Calculated properties

Pt2AgZn (No. 123) by HSE06 => enthalpy of formation -0.39 eV per atom
WAl2 (No. 63), P = 6 GPa by r2SCAN (remark: without LO-TO splitting) => top zone-centre optical mode 448 cm^-1
L12 MnNi3, -2% uniaxial deformation along [110] by PBEsol => mean atomic volume 10.7 Å³ per atom [experiment: unstrained MnNi3 (Pm-3m): volume 11.60 Å³/atom (diffraction)]
PdZn5 (No. 10) by HSE06 => density of states within about 0.4 eV of the Fermi energy 0.210 states/eV per atom